Formula	Space group	Case	Method	Remark	Result	experiment
NaBiTi2O6	R3	-	HSE06 hybrid DFT	-	theoretical Eg^dir 4.28 eV; theoretical electronic band gap Eg with SOC included 3.88 eV; density 6.01 g/cc; energy relative to competing phases 16 meV per atom	Bi0.5Na0.5TiO3 (rhombohedral perovskite, R3c): band gap = 3.3 eV; Na0.5Bi0.5TiO3 (alloy, rhombohedral perovskite, R3c): density = 6.01 g/cm³ (ceramic, X-ray density, powder XRD Rietveld); NaBiTi2O6 (alloy, R3c): band gap = 3.26 eV (diffuse reflectance)
orthorhombic Co6 Ge2 Si1	Amm2	(010) surface plane	r2SCAN meta-GGA	-	surface energy σ 1.6 J/m^2	-
tetragonal Gd2 O5 Re1	P4/n	-	r2SCAN meta-GGA	-	magnetization M 0.0 Bohr magnetons per atom	-
tetragonal Bi1 Ga2 Te1	P4/mmm	-	DFT (PBEsol)	-	magnetization M 0.0 Bohr magnetons per atom	-
rhombohedral BiFeO3	R3c	-	r2SCAN meta-GGA	-	maximum local magnetic moment 3.75 μB; Js 0.00 T; ferromagnetic stabilization energy relative to the lowest competing magnetic order -280 meV per magnetic atom	ordered moment = 3.7 μB (perovskite, for Fe, neutron diffraction); BiFeO3 (rhombohedral R3c): saturation magnetisation = 0.0149 T (film, 298 K, weak ferromagnetism, maximum field 30 kOe, substrate contribution subtracted, magnetic hysteresis loop)
monoclinic O12 Si5 Tl4	C2/c	-	r2SCAN meta-GGA	-	density 5.39 g/cc; energy relative to competing phases -21 meV per atom; cohesive energy per atom 5.55 eV per atom	-
cubic Nb3 Sb2 Te5	I-43m	-	r²SCAN+rVV10	-	formation energy from the elements -0.5 eV per atom	-
hexagonal Al1 Cu1 Pu1	P-62m	-	r2SCAN meta-GGA	-	formation energy from the elements -0.3 eV per atom	-
tetragonal Pt2 Th1 Zn4	P4_2/mnm	(100) surface plane	r2SCAN meta-GGA	-	surface energy σ 1.3 J/m^2	-
rhombohedral Cr8 F48 Mo7 Zr1	R-3	-	r²SCAN+U	the magnetic order is undecided	maximum local magnetic moment 2.51 μB; Js 0.06 T; abs(P(EF)) 100 %; ferromagnetic stabilization energy relative to the lowest competing magnetic order -9 meV per magnetic atom	-
orthorhombic C1 Ga1 V3	Cmcm	-	r2SCAN meta-GGA	-	elastic shear modulus 93 GPa; E-modulus 241 GPa	-
orthorhombic Au1 Ba2 Zn3	Fmmm	element: Au	r2SCAN meta-GGA	-	¹⁹⁷Au Mössbauer quadrupole splitting ΔEQ 3.35 mm/s	-
triclinic Al3 Ba3 N5	P-1	-	DD-RSH-CAM with spin-orbit coupling	-	theoretical difference between the lowest direct and fundamental band gaps (E_dir − Eg) in DD-RSH-CAM 0.14 eV	-
trigonal Ba1 Mg1 O2	P3_121	-	DD-RSH-CAM with spin-orbit coupling	-	theoretical difference between the lowest direct and fundamental band gaps (E_dir − Eg) in DD-RSH-CAM 0.11 eV	-
hexagonal Fe3 Ni13	P-6m2	(20-21) surface plane	r2SCAN meta-GGA	-	surface energy σ 2.4 J/m^2	-
hexagonal Ba1 Hf1 O9 Si3	P-6c2	-	r²SCAN0	-	theoretical Eg 7.5 eV	-
triclinic Br8 Mg7 O18 Sb10	P-1	scheme: MBD-FI, parts: layers	HSE06 without dispersion (on r²SCAN+U+rVV10's structures)	-	exfoliation energy per unit area from dispersion-uncorrected HSE06 1.3 meV/Å²	-
monoclinic Nb1 O6 Ti1 Y1	P2_1/c	-	r²SCAN+U	-	formation energy from the elements -3.5 eV per atom	-
Mg2In	P-62m	(10-10) surface	r2SCAN meta-GGA	-	vacuum work function 3.9 eV	-
double perovskite Sr2MgUO6	-	-	r²SCAN+rVV10	-	density 6.50 g/cc; energy relative to competing phases -2 meV per atom; cohesive energy per atom 6.24 eV per atom	-
cubic PbTiO3	Pm-3m	(100) surface plane	r²SCAN+rVV10	the crystal distorts in a learned potential	electron affinity (semilocal DFT) 3.59 eV; E_vac − E_VBM (semilocal DFT) 5.49 eV	PbTiO3 (P4mm): ionisation energy = 6.9 eV (valence band maximum relative to vacuum)
monoclinic N6 Nb3 Zr1	P2_1/m	face: (3 0 -1)	r2SCAN meta-GGA	-	surface energy γ of the (30−1) face with its energetically favored termination 1.15 J/m^2; work function Φ of the (30−1) surface (lowest-energy termination) 4.59 eV	-
tetragonal Nb1 Sb1 Sc1	I4/mmm	-	r2SCAN meta-GGA	-	cell volume per atom 21 Å3/atom	-
cubic Ag2 Mg1 Zn1	Fm-3m	-	r²SCAN+rVV10	-	density 7.78 g/cc; energy relative to competing phases 3 meV per atom; cohesive energy per atom 2.59 eV per atom; density of states at the Fermi energy 0.25 per eV per atom	-